First-principles data

1. nickelous nitrate (space group Pa-3), temperature: 300: HSE06 (remark: without scattering by spins) κL along the highest-κL direction (BTE, HSE06, 300 K) 1.99 W/(m·K), HSE06-BTE average κ_lat at 300 K with no isotope scattering 2.00 W/(m·K), a-axis lattice thermal conductivity at 300 K (BTE, HSE06) 1.99 W/(m·K), lattice thermal conductivity along the b axis at 300 K from the Boltzmann transport equation with HSE06 1.99 W/(m·K), HSE06 κph(300 K) along the crystallographic c axis from the Peierls–Boltzmann equation 1.99 W/(m·K)
2. AlSbO4 (space group Cmmm), temperature: 300: HSE06 κL along the highest-κL direction (BTE, HSE06, 300 K) 58.29 W/(m·K), HSE06-BTE average κ_lat at 300 K with no isotope scattering 43.75 W/(m·K), relative weight of the four-phonon channel in the scattering of phonons that carry heat, from HSE06-based Boltzmann transport at 300 K 2.6 %, phonon mean free path at 50% cumulative lattice thermal conductivity at 300 K (BTE, HSE06) 70.4 nm, a-axis lattice thermal conductivity at 300 K (BTE, HSE06) 26.15 W/(m·K), lattice thermal conductivity along the b axis at 300 K from the Boltzmann transport equation with HSE06 45.44 W/(m·K)
3. Be4Se3S (space group P-43m), temperature: 300: HSE06 κL along the highest-κL direction (BTE, HSE06, 300 K) 70.01 W/(m·K), HSE06-BTE average κ_lat at 300 K with no isotope scattering 104.62 W/(m·K), relative weight of the four-phonon channel in the scattering of phonons that carry heat, from HSE06-based Boltzmann transport at 300 K 5.0 %, phonon mean free path at 50% cumulative lattice thermal conductivity at 300 K (BTE, HSE06) 309.4 nm, a-axis lattice thermal conductivity at 300 K (BTE, HSE06) 70.01 W/(m·K), lattice thermal conductivity along the b axis at 300 K from the Boltzmann transport equation with HSE06 70.01 W/(m·K)
4. Hf2Ti3GeO12 (space group P-1), temperature: 300: HSE06 κL along the highest-κL direction (BTE, HSE06, 300 K) 3.61 W/(m·K), HSE06-BTE average κ_lat at 300 K with no isotope scattering 2.79 W/(m·K), relative weight of the four-phonon channel in the scattering of phonons that carry heat, from HSE06-based Boltzmann transport at 300 K 7.0 %, phonon mean free path at 50% cumulative lattice thermal conductivity at 300 K (BTE, HSE06) 9.6 nm, a-axis lattice thermal conductivity at 300 K (BTE, HSE06) 2.31 W/(m·K), lattice thermal conductivity along the b axis at 300 K from the Boltzmann transport equation with HSE06 3.61 W/(m·K)
5. 4H-carborundum (space group P6_3mc), temperature: 300: HSE06 κL along the highest-κL direction (BTE, HSE06, 300 K) 468.54 W/(m·K), HSE06-BTE average κ_lat at 300 K with no isotope scattering 495.50 W/(m·K), relative weight of the four-phonon channel in the scattering of phonons that carry heat, from HSE06-based Boltzmann transport at 300 K 1.1 %, phonon mean free path at 50% cumulative lattice thermal conductivity at 300 K (BTE, HSE06) 821.4 nm, a-axis lattice thermal conductivity at 300 K (BTE, HSE06) 468.54 W/(m·K), lattice thermal conductivity along the b axis at 300 K from the Boltzmann transport equation with HSE06 468.54 W/(m·K); vs measured: thermal conductivity 471 W/(m K) (4H, single crystal, in the basal plane, 300 K, semi-insulating)
6. Al4GeO8 (space group P-4m2), temperature: 300: HSE06 κL along the highest-κL direction (BTE, HSE06, 300 K) 34.51 W/(m·K), HSE06-BTE average κ_lat at 300 K with no isotope scattering 34.17 W/(m·K), relative weight of the four-phonon channel in the scattering of phonons that carry heat, from HSE06-based Boltzmann transport at 300 K 1.8 %, phonon mean free path at 50% cumulative lattice thermal conductivity at 300 K (BTE, HSE06) 133.6 nm, a-axis lattice thermal conductivity at 300 K (BTE, HSE06) 34.51 W/(m·K), lattice thermal conductivity along the b axis at 300 K from the Boltzmann transport equation with HSE06 34.51 W/(m·K)
7. ZnAl3ZrN5 (space group P21): HSE06 κL along the highest-κL direction (BTE, HSE06, 300 K) 28.41 W/(m·K)
8. orthorhombic chromium(III) vanadate (space group Cmcm), temperature: 300: HSE06 (remark: without scattering by spins) κL along the highest-κL direction (BTE, HSE06, 300 K) 30.33 W/(m·K), HSE06-BTE average κ_lat at 300 K with no isotope scattering 28.74 W/(m·K), a-axis lattice thermal conductivity at 300 K (BTE, HSE06) 30.33 W/(m·K), lattice thermal conductivity along the b axis at 300 K from the Boltzmann transport equation with HSE06 27.11 W/(m·K), HSE06 κph(300 K) along the crystallographic c axis from the Peierls–Boltzmann equation 28.32 W/(m·K)
9. boron monoarsenide (space group P6_3mc), temperature: 300: HSE06 κL along the highest-κL direction (BTE, HSE06, 300 K) 1201.44 W/(m·K), HSE06-BTE average κ_lat at 300 K with no isotope scattering 1205.23 W/(m·K), relative weight of the four-phonon channel in the scattering of phonons that carry heat, from HSE06-based Boltzmann transport at 300 K 22.7 %, phonon mean free path at 50% cumulative lattice thermal conductivity at 300 K (BTE, HSE06) 1083.8 nm, a-axis lattice thermal conductivity at 300 K (BTE, HSE06) 1201.44 W/(m·K), lattice thermal conductivity along the b axis at 300 K from the Boltzmann transport equation with HSE06 1201.44 W/(m·K); vs measured: BAs (F-43m): thermal conductivity 1500 W/(m K) (295 K, nanosecond TDTR)
10. Bi3CaGe3Sb5O24 (space group P3), temperature: 300: HSE06 κL along the highest-κL direction (BTE, HSE06, 300 K) 5.22 W/(m·K), HSE06-BTE average κ_lat at 300 K with no isotope scattering 4.24 W/(m·K), relative weight of the four-phonon channel in the scattering of phonons that carry heat, from HSE06-based Boltzmann transport at 300 K 6.7 %, phonon mean free path at 50% cumulative lattice thermal conductivity at 300 K (BTE, HSE06) 24.5 nm, a-axis lattice thermal conductivity at 300 K (BTE, HSE06) 5.22 W/(m·K), lattice thermal conductivity along the b axis at 300 K from the Boltzmann transport equation with HSE06 5.22 W/(m·K)
11. LiLuPt3Be13 (space group P3m1), temperature: 300: HSE06 κL along the highest-κL direction (BTE, HSE06, 300 K) 6.46 W/(m·K), HSE06-BTE average κ_lat at 300 K with no isotope scattering 5.65 W/(m·K), relative weight of the four-phonon channel in the scattering of phonons that carry heat, from HSE06-based Boltzmann transport at 300 K 5.8 %, phonon mean free path at 50% cumulative lattice thermal conductivity at 300 K (BTE, HSE06) 47.8 nm, a-axis lattice thermal conductivity at 300 K (BTE, HSE06) 6.46 W/(m·K), lattice thermal conductivity along the b axis at 300 K from the Boltzmann transport equation with HSE06 6.46 W/(m·K)
12. stannite-type CZGeS, temperature: 300: HSE06 κL along the highest-κL direction (BTE, HSE06, 300 K) 8.42 W/(m·K), HSE06-BTE average κ_lat at 300 K with no isotope scattering 8.17 W/(m·K), relative weight of the four-phonon channel in the scattering of phonons that carry heat, from HSE06-based Boltzmann transport at 300 K 14.0 %, phonon mean free path at 50% cumulative lattice thermal conductivity at 300 K (BTE, HSE06) 154.1 nm, a-axis lattice thermal conductivity at 300 K (BTE, HSE06) 8.42 W/(m·K), lattice thermal conductivity along the b axis at 300 K from the Boltzmann transport equation with HSE06 8.42 W/(m·K)
13. zinc germanium dinitride (space group I-42d), temperature: 300, grain: 20: HSE06 κL along the highest-κL direction (BTE, HSE06, 300 K) 70.49 W/(m·K), HSE06-BTE average κ_lat at 300 K with no isotope scattering 71.64 W/(m·K), relative weight of the four-phonon channel in the scattering of phonons that carry heat, from HSE06-based Boltzmann transport at 300 K 3.4 %, phonon mean free path at 50% cumulative lattice thermal conductivity at 300 K (BTE, HSE06) 310.0 nm, a-axis lattice thermal conductivity at 300 K (BTE, HSE06) 62.82 W/(m·K), lattice thermal conductivity along the b axis at 300 K from the Boltzmann transport equation with HSE06 62.82 W/(m·K)
14. Be5SeS4 (space group I-4m2), temperature: 300: HSE06 κL along the highest-κL direction (BTE, HSE06, 300 K) 95.96 W/(m·K), HSE06-BTE average κ_lat at 300 K with no isotope scattering 91.61 W/(m·K), relative weight of the four-phonon channel in the scattering of phonons that carry heat, from HSE06-based Boltzmann transport at 300 K 4.6 %, phonon mean free path at 50% cumulative lattice thermal conductivity at 300 K (BTE, HSE06) 179.1 nm, a-axis lattice thermal conductivity at 300 K (BTE, HSE06) 95.96 W/(m·K), lattice thermal conductivity along the b axis at 300 K from the Boltzmann transport equation with HSE06 95.96 W/(m·K)
15. SnHfO4 (space group Cmmm), temperature: 300: HSE06 κL along the highest-κL direction (BTE, HSE06, 300 K) 47.79 W/(m·K), HSE06-BTE average κ_lat at 300 K with no isotope scattering 34.29 W/(m·K), relative weight of the four-phonon channel in the scattering of phonons that carry heat, from HSE06-based Boltzmann transport at 300 K 3.6 %, phonon mean free path at 50% cumulative lattice thermal conductivity at 300 K (BTE, HSE06) 77.6 nm, a-axis lattice thermal conductivity at 300 K (BTE, HSE06) 25.49 W/(m·K), lattice thermal conductivity along the b axis at 300 K from the Boltzmann transport equation with HSE06 27.69 W/(m·K)
16. rhombohedral C3S (space group R3m): HSE06 κL along the highest-κL direction (BTE, HSE06, 300 K) 2.77 W/(m·K)
17. AlSiCN (space group R3m), temperature: 300, grain: 20: HSE06 κL along the highest-κL direction (BTE, HSE06, 300 K) 282.59 W/(m·K), HSE06-BTE average κ_lat at 300 K with no isotope scattering 274.15 W/(m·K), relative weight of the four-phonon channel in the scattering of phonons that carry heat, from HSE06-based Boltzmann transport at 300 K 1.5 %, phonon mean free path at 50% cumulative lattice thermal conductivity at 300 K (BTE, HSE06) 240.9 nm, a-axis lattice thermal conductivity at 300 K (BTE, HSE06) 282.59 W/(m·K), lattice thermal conductivity along the b axis at 300 K from the Boltzmann transport equation with HSE06 282.59 W/(m·K)
18. ScGaB2O6 (space group R-3), temperature: 300: HSE06 κL along the highest-κL direction (BTE, HSE06, 300 K) 14.22 W/(m·K), HSE06-BTE average κ_lat at 300 K with no isotope scattering 13.78 W/(m·K), relative weight of the four-phonon channel in the scattering of phonons that carry heat, from HSE06-based Boltzmann transport at 300 K 3.0 %, phonon mean free path at 50% cumulative lattice thermal conductivity at 300 K (BTE, HSE06) 37.1 nm, a-axis lattice thermal conductivity at 300 K (BTE, HSE06) 14.22 W/(m·K), lattice thermal conductivity along the b axis at 300 K from the Boltzmann transport equation with HSE06 14.22 W/(m·K)
19. Mn2MgSe2S (space group P3m1), temperature: 300: HSE06 (remark: without scattering by spins) κL along the highest-κL direction (BTE, HSE06, 300 K) 9.75 W/(m·K), HSE06-BTE average κ_lat at 300 K with no isotope scattering 8.62 W/(m·K), a-axis lattice thermal conductivity at 300 K (BTE, HSE06) 9.75 W/(m·K), lattice thermal conductivity along the b axis at 300 K from the Boltzmann transport equation with HSE06 9.75 W/(m·K), HSE06 κph(300 K) along the crystallographic c axis from the Peierls–Boltzmann equation 5.82 W/(m·K)
20. KNaLiAs (space group Pmn21): HSE06 κL along the highest-κL direction (BTE, HSE06, 300 K) 1.09 W/(m·K)
21. Hf3Y2N6 (space group C2/m), temperature: 300: HSE06 κL along the highest-κL direction (BTE, HSE06, 300 K) 4.80 W/(m·K), HSE06-BTE average κ_lat at 300 K with no isotope scattering 3.98 W/(m·K), relative weight of the four-phonon channel in the scattering of phonons that carry heat, from HSE06-based Boltzmann transport at 300 K 18.2 %, phonon mean free path at 50% cumulative lattice thermal conductivity at 300 K (BTE, HSE06) 9.3 nm, a-axis lattice thermal conductivity at 300 K (BTE, HSE06) 4.69 W/(m·K), lattice thermal conductivity along the b axis at 300 K from the Boltzmann transport equation with HSE06 3.46 W/(m·K)
22. BiNiO4 (space group I41md), temperature: 300: HSE06 (remark: without scattering by spins, k-mesh untested) κL along the highest-κL direction (BTE, HSE06, 300 K) 15.88 W/(m·K), HSE06-BTE average κ_lat at 300 K with no isotope scattering 10.12 W/(m·K), a-axis lattice thermal conductivity at 300 K (BTE, HSE06) 7.16 W/(m·K), lattice thermal conductivity along the b axis at 300 K from the Boltzmann transport equation with HSE06 7.16 W/(m·K), HSE06 κph(300 K) along the crystallographic c axis from the Peierls–Boltzmann equation 15.88 W/(m·K)
23. Lu2IBr5 (space group F222), temperature: 300: HSE06 κL along the highest-κL direction (BTE, HSE06, 300 K) 0.57 W/(m·K), HSE06-BTE average κ_lat at 300 K with no isotope scattering 0.56 W/(m·K), relative weight of the four-phonon channel in the scattering of phonons that carry heat, from HSE06-based Boltzmann transport at 300 K 24.6 %, phonon mean free path at 50% cumulative lattice thermal conductivity at 300 K (BTE, HSE06) 28.2 nm, a-axis lattice thermal conductivity at 300 K (BTE, HSE06) 0.55 W/(m·K), lattice thermal conductivity along the b axis at 300 K from the Boltzmann transport equation with HSE06 0.57 W/(m·K)
24. CuHoO3 (space group Pnma), temperature: 300: HSE06 κL along the highest-κL direction (BTE, HSE06, 300 K) 11.43 W/(m·K), HSE06-BTE average κ_lat at 300 K with no isotope scattering 7.87 W/(m·K), relative weight of the four-phonon channel in the scattering of phonons that carry heat, from HSE06-based Boltzmann transport at 300 K 4.9 %, phonon mean free path at 50% cumulative lattice thermal conductivity at 300 K (BTE, HSE06) 33.1 nm, a-axis lattice thermal conductivity at 300 K (BTE, HSE06) 5.20 W/(m·K), lattice thermal conductivity along the b axis at 300 K from the Boltzmann transport equation with HSE06 11.43 W/(m·K)